[HSE06 + SOC] Ga2Se2S in Cc, no. 9, holes: S (900 K, doping 1e+18 cm⁻³) = 722 uV/K, S (900 K, doping 1e+19 cm⁻³) = 524 uV/K, S (900 K, doping 1e+20 cm⁻³) = 327 uV/K, S (900 K, doping 1e+21 cm⁻³) = 143 uV/K
[r2SCAN+U] alpha-Sr2VO4: pressure shift rate of the highest-frequency vibrational mode = 4.0 cm-1/GPa, mode Grüneisen parameter γ of the highest optical phonon = 0.89, bulk modulus B = 131 GPa [experiment: bulk modulus = 135 GPa (powder, Vinet fit)]
[r2SCAN] BaMg2Al2N4 in Cm, no. 8: n_b = 2.235, refractive index n for polarisation along θ = 10° from z, φ = 0° from x = 2.287, refractive index n for polarisation along θ = 80° from z, φ = 180° from x = 2.303
[r2SCAN + SOC] PtSe in P42/mmc, no. 131, n-type conduction (remark: The undoped crystal's own electrons and holes change the coefficient by 10 μV/K or more up to 10¹⁸ per cm³ at 300 K, up to 10¹⁹ at 600 K and up to 10²⁰ at 900 K, and the second set's often at heavier doping and lower temperature too. Those values, of which some even have their sign reversed, hang on the gap, and on giving electrons and holes the same relaxation time. r2SCAN usually makes a gap too narrow. HSE06 gives these bands a gap of 1.07 eV): S (300 K, doping 1e+18 cm⁻³) = -410 uV/K, S (300 K, doping 1e+19 cm⁻³) = -264 uV/K, S (300 K, doping 1e+20 cm⁻³) = -97 uV/K, S (300 K, doping 1e+21 cm⁻³) = -36 uV/K
[r2SCAN] MgZrBi in P4/nmm, no. 129: temperature coefficient of resistivity at 300 K = 0.36 % per K, specific electrical resistance at 77 K = 2.8 μΩ-cm, electrical resistivity ρ at 300 K of a 8 nm wire oriented along the most favourable of the three axes = 36 μΩ-cm, electronic mean free path λ at T = 300 K weighted by contribution to the current = 20 nm, transport relaxation time τ_tr (Drude model, 300 K) = 33 fs, electron thermal conductivity k_e at 300 K (WF law) = 41 W/mK
[r2SCAN + SOC] AgScS2 in P-3m1, no. 164, holes (remark: The undoped crystal's own electrons and holes change the coefficient by 10 μV/K or more up to 10¹⁸ per cm³ at 900 K, and the second set's often at heavier doping and lower temperature too. Those values hang on the gap, and on giving electrons and holes the same relaxation time. r2SCAN usually makes a gap too narrow. HSE06 gives these bands a gap of 1.91 eV): maximum power factor divided by relaxation time at 300 K = 48 ×10¹⁰ W/(m K² s), maximum power factor divided by relaxation time at 600 K = 110 ×10¹⁰ W/(m K² s), maximum power factor divided by relaxation time at 900 K = 170 ×10¹⁰ W/(m K² s)
[r2SCAN and r2SCAN+rVV10] ordered SiSe0.5S1.5 in Cm, no. 8 (remark: signs depend on the cell's orientation): Pockels tensor component r11 = -0.40 pm/V, Pockels tensor component r33 = -0.31 pm/V, Pockels tensor component r13 = -0.18 pm/V, Pockels tensor component r23 = -0.09 pm/V, Pockels tensor component r53 = 0.06 pm/V, Pockels tensor component r62 = -0.04 pm/V
[r2SCAN] beta′-AgZn: temperature coefficient of resistivity at 300 K = 0.34 % per K, specific electrical resistance at 77 K = 1.1 μΩ-cm, electrical resistivity ρ at 300 K of a 8 nm wire oriented along the most favourable of the three axes = 14 μΩ-cm, electronic mean free path λ at T = 300 K weighted by contribution to the current = 16 nm, transport relaxation time τ_tr (Drude model, 300 K) = 9.7 fs, electron thermal conductivity k_e at 300 K (WF law) = 140 W/mK